Compound & Symmetry & System & Method & Volume [Å³/atom] & measured \\
\hline
TiAl2 & Pmmn & +1.5% biaxial strain in the (001) plane & r2SCAN & 16.7 & unstrained TiAl2 (Cmmm): volume = 16.09 Å³/atom (diffraction) \\